First-principles data

monoclinic CdMgTe$_4$Zn$_2$ (space group No. 8) by PBE+D3(BJ) (remark: doubtful: it includes the strain energy of another functional's geometry) => formation energy -0.46 eV/atom
orthorhombic O$_2$SZn$_3$ (space group No. 44), (100) slab, slab thickness = 7.0 Å by GGA-PBE => mean distance to the nearest neighbour 1.993 Å, distance between the film's outermost nuclei 6.197 Å, shortest distance between two atoms 1.881 Å
In2MoO6 (space group P42/mnm) by PET-MAD-S 1.6 (machine-learned potential) => volume 12.3 Å³/atom
ZrTiSi4 (space group Amm2) by SevenNet-0 (machine-learned potential) => formation energy -0.61 eV/atom
monoclinic Cl$_2$Li$_5$N (space group No. 10) by GGA-PBE => formation energy -1.11 eV/atom
monoclinic As$_3$Ga$_6$N$_2$Sb (space group No. 8) by PET-MAD-S 1.6 (machine-learned potential) => formation energy -0.15 eV/atom
orthorhombic B$_2$Co$_2$FeNi (space group No. 42), (110) slab, slab thickness = 5.4 Å by BLYP => work function 4.13 eV
hexagonal Ba$_3$O$_9$Ru$_2$Zr (space group No. 194), neutral Ru vacancy, 30 atoms/cell by PW91 => density of states within about 0.4 eV of the Fermi level 0.544 states/eV per atom
orthorhombic O$_8$Ti$_3$W (space group No. 65) by PBE+U (remark: doubtful) => density of states within about 0.4 eV of the Fermi level 0.340 states/eV per atom, spin polarisation near the Fermi level 51.60 %
monoclinic As$_3$F$_3$Y$_4$ (space group No. 10), O dopant on a F site (2-fold site), with 16.7% oxygen by GGA-PBEsol => calculated gap between filled and empty levels 0.000 eV
WMoSe3Te (space group Pmn21), sheet, 2 layers by HSE06@PBE => calculated band gap 1.43 eV
rhombohedral Al$_5$P$_3$Sb$_2$ (space group No. 160), (11$\bar{2}$0) slab, slab thickness = 8.2 Å by GGA-PBE => mean distance to the nearest neighbour 2.420 Å, distance between the film's outermost nuclei 7.361 Å, shortest distance between two atoms 2.334 Å
cubic Co$_4$MoNb (space group No. 216) by WC => density of states within about 0.4 eV of the Fermi level 1.651 states/eV per atom
alpha-quartz silicon(IV) oxide (space group No. 152), (0001) slab, slab thickness = 9.2 Å by HSE06@PBE => electron affinity 4.38 eV; vs measured: SiO2 (phase not stated): electron affinity = 0.9 eV
Br$_4$MgZn, isolated sheet by GGA-PBEsol => lattice constant a 3.761 Å, lattice constant b 6.523 Å, mean distance to the nearest neighbour 2.619 Å, height between the outermost atoms 3.001 Å, mean distance from Br to its 3 nearest neighbours 2.634 Å
rhombohedral In$_2$NP (space group No. 160), C dopant on a N site, on 1 of 7 sublattice sites by PBE+D3 (remark: doubtful: it includes the strain energy of another functional's geometry) => substitution energy 1.79 eV
hcp hafnium metal (space group No. 194), (10$\bar{1}$0) slab, slab thickness = 5.5 Å by GGA-PBEsol => surface energy 2.04 J/m2
cubic Laves phase Al$_2$Lu, Ca dopant on a Lu site, on 1 of 8 sublattice sites by r²SCAN => density of states within about 0.4 eV of the Fermi level 0.451 states/eV per atom
cubic F$_6$NaRbTi (space group No. 216), (110) slab, slab thickness = 12.0 Å by HSE => ionization energy 9.98 eV
cubic mercury(II) telluride (space group No. 216) by GGA-PBEsol => volume 34.6 Å³/atom; vs measured: volume = 34.01 Å³/atom (diffraction)
rhombohedral C$_5$Ti$_4$W (space group No. 166), N dopant on a C site (site 3 of 3), with 6.67% nitrogen by GGA-PBE => lattice constant a 3.067 Å, lattice constant c 37.72 Å, mean distance from the doped site to its 6 nearest neighbours 2.251 Å, change in volume per atom 0.133 %
cubic elemental selenium (space group No. 221) by r²SCAN => density of states within about 0.4 eV of the Fermi level 0.502 states/eV per atom
orthorhombic MoTa (space group No. 65), (100) slab, slab thickness = 6.4 Å by GGA-PBEsol => mean distance to the nearest neighbour 2.632 Å, distance between the film's outermost nuclei 4.686 Å, shortest distance between two atoms 2.614 Å
hexagonal B$_3$Ru$_2$ (space group No. 194), (10$\bar{1}$0) slab, slab thickness = 7.5 Å by GGA-PBEsol => surface energy 2.87 J/m2
trigonal Al$_2$AsSb (space group No. 156), (11$\bar{2}$0) slab, slab thickness = 4.2 Å by GGA-PBE => electron affinity 3.73 eV
monoclinic AlAs$_3$In$_2$ (space group No. 9), (010) slab, slab thickness = 19.2 Å by GGA-PBE => mean distance to the nearest neighbour 2.539 Å, distance between the film's outermost nuclei 17.73 Å, shortest distance between two atoms 2.443 Å
tetragonal CrNNb (space group No. 129), (100) slab, slab thickness = 7.5 Å by DFT-LDA => net magnetic moment 0.16 μB/atom
orthorhombic TaTi (space group No. 65), (010) slab, slab thickness = 18.6 Å by GGA-PBE => surface energy 2.06 J/m2
Hf3ZrC4 (space group Pm-3m) by SevenNet-0 (machine-learned potential) => volume 12.7 Å³/atom
orthorhombic Cd$_2$HgSTe$_2$ (space group No. 44) by r²SCAN => formation energy -0.45 eV/atom
CaCu5-type Cu$_5$La, Hf dopant on a La site, with 25% hafnium by GGA-PBE => density of states within about 0.4 eV of the Fermi level 0.604 states/eV per atom
MoPt2-type VPt2 (space group Immm) by PW91+SOC (remark: doubtful: it includes the strain energy of another functional's geometry) => formation energy -0.52 eV/atom; vs measured: formation enthalpy = -111.6 kJ/mol, or -0.3856 eV/atom (direct synthesis calorimetry at 1473 K)